We ran r2SCAN+rVV10 on PbS2O6 [R-3, no. 148] and found that its volume is 15.9 Å³ per atom.
When Cs2AgBiI6 [I4/m] is calculated with r²SCAN, the density is 5.03 g/cm³, the energy above competing phases is 15 meV/atom and the cohesive energy is 2.42 eV/atom.
When PH2Cl [P212121] is calculated with r2SCAN+D4, the density is 1.67 g/cm³.
We ran HSE06 on Li2AuCl [R-3m, no. 166] and found that its theoretical least direct gap is 0.78 eV.
We ran r2SCAN+U on MnPF6 [R-3, no. 148] and found that its density is 2.85 g/cm³ and its energy above competing phases is 349 meV/atom.
We ran r2SCAN+U on Li2Co2(SO4)3 [P1, no. 1] and found that its volume is 13.0 Å³ per atom.
When CsAgF5 [P4/nmm, no. 129] is calculated with r²SCAN, the volume is 18.8 Å³ per atom.
When NaSbSe2 [P-1, no. 2] is calculated with r2SCANh, the theoretical band gap is 1.56 eV. Measurements on NaSbSe2 (Fm-3m) find a band gap of 1.3 eV (298 K, approximate).
When Cr5VS8 [F-43m, no. 216] (transition: Curie) is calculated with r2SCAN linear response, mean field, the mean-field Curie temperature by linear response is 759 K.
We ran r²SCAN on BaCuGe2O6 [Ama2, no. 40] and found that its volume is 16.1 Å³ per atom.
When Sr2Ca2Fe4O9 [I4/mmm, no. 139] is calculated with r²SCAN, the formation energy is -2.32 eV per atom.
When MgO2H2(O2) [P2_1/c, no. 14] is calculated with r²SCAN, the net magnetic moment is 0.00 μB per atom.
When SrZrTeO6 [P312, no. 149] is calculated with r²SCAN, the density is 4.99 g/cm³, the energy above competing phases is 25 meV/atom and the cohesive energy is 5.51 eV/atom.
When Cs2NaAuF6 [P4/mmm, no. 123] is calculated with r2SCAN+rVV10, the net magnetic moment is 0.00 μB per atom.
When Cs2Hg5Br2Cl10 [C2/m, no. 12] is calculated with r2SCAN+rVV10, the formation energy is -1.14 eV per atom.
When Ni2ZrGa [R-3m] is calculated with r²SCAN, the formation energy is -0.54 eV per atom.
We ran HSE06+D3 on Sr2Cd3I10 [C2/m, no. 12] and found that its formation energy is -1.15 eV per atom.
When Fe2Hf2Ta2O11 [P-1, no. 2] is calculated with PBE, the density is 7.35 g/cm³, the energy above competing phases is 67 meV/atom and the cohesive energy is 6.89 eV/atom.
We ran r²SCAN on TiAs2O7 [C2/c] and found that its volume is 12.6 Å³ per atom. As measured, TiAs2O7 (C2/c) has a volume of 12.46 Å³/atom (298 K, diffraction).
When LaBiBr6 [R3, no. 146] is calculated with PBE, the density is 3.80 g/cm³, the energy above competing phases is 9 meV/atom and the cohesive energy is 3.27 eV/atom.
We ran HSEsol on Na2ThS3 [R-3, no. 148] and found that its volume is 24.4 Å³ per atom.
We ran r²SCAN on Be5Al [F-43m, no. 216] and found that its shear modulus is 83 GPa and its Young's modulus is 203 GPa.
We ran r²SCAN on Ag3F4 [P2_1/c, no. 14] (remark: the magnetic order is undecided) and found that its largest atomic moment is 0.52 μB, its magnetisation is 0.11 T and its lead of parallel spins over the best other order is 1 meV per magnetic atom.
We ran r2SCAN+rVV10 on K4BeAs2 [R-3m] and found that its formation energy is -0.55 eV per atom.
When CsHfO2F [P4/mmm, no. 123] is calculated with HSE06, the theoretical band gap is 4.30 eV.
We ran a study of an altermagnet's splitting in HSE06 (with r2SCAN+rVV10's k-mesh correction) on ReI2Cl2 [Fdd2, no. 43] and found that its mean altermagnetic splitting in HSE06 is 0.040 eV.
We ran r2SCAN+rVV10 on niobium trisulfide [P2_1/m, no. 11] and found that its density is 4.32 g/cm³, its energy above competing phases is 49 meV/atom, its cohesive energy is 4.92 eV/atom and its states at Fermi level is 0.29 per eV per atom. When NbS3 (distorted ZrSe3 type, P-1) is measured, the density is 4.143 g/cm³.
When Ge2Sb2Te4Se [P3m1, no. 156] is calculated with r2SCAN+D4, the net magnetic moment is 0.00 μB per atom.
When Li3LaSb2 [P-3m1] is calculated with HSE06, on r2SCAN's cells, the HSE06 gap's slope with pressure is -50.7 meV per GPa and the slope of the HSE06 band gap with the logarithm of the volume is 2.19 eV.
We ran r²SCAN on VNiB [Cmcm, no. 63] and found that its energy above competing phases is 43 meV/atom and its states at Fermi level is 0.61 per eV per atom.
When Y4RhC2O [P63/mmc] is calculated with r²SCAN, the volume is 17.1 Å³ per atom.
When CoReO4Br [R3m, no. 160] is calculated with r²SCAN, the volume is 20.6 Å³ per atom.